Calculated properties

formula & space group & theory & bulk modulus B$_0$ [GPa] & measured \\
\hline
TaFe3 & Fm-3m & WC & 232 & - \\
CaLi$_2$MgO$_8$P$_2$ & P$\bar{3}$ & SevenNet-0 (machine-learned potential) & 86 & - \\
Se & Pm-3m & PBE+D3(BJ) & 79 & Se (hexagonal, P3121): bulk modulus = 9.27 GPa (piston displacement) \\
Sb & Pm-3m & PBEsol & 63 & Sb (trigonal, R-3m): bulk modulus = 42 GPa \\
AlInSe$_3$ & P6$_3$/mmc & SevenNet-l3i5 (machine-learned potential) & 59 & - \\
Cd$_2$Mg & Fd$\bar{3}$m & PET-OMAD-S (machine-learned potential) & 54 & - \\
SeTe$_2$Zn$_3$ & Imm2 & MACE-MPA-0 (machine-learned potential) & 48 & - \\
IKPTi & R3m & MACE-MPA-0 (machine-learned potential) & 36 & - \\
HfZrO3Se & Pmm2 & MACE-MPA-0+D3(BJ) (machine-learned potential) & 91 & - \\
Cs2RuCl6 & Fm-3m & PBEsol & 13 & - \\
lead metagermanate & Cmcm & PBE+D3(BJ) & 109 & PbGeO3 (Pm-3m): bulk modulus = 196 GPa (powder, Birch-Murnaghan fit to diamond-anvil-cell P-V data) \\
Mg2CdZn3O6 & P3m1 & MACE-MPA-0 (machine-learned potential) & 157 & - \\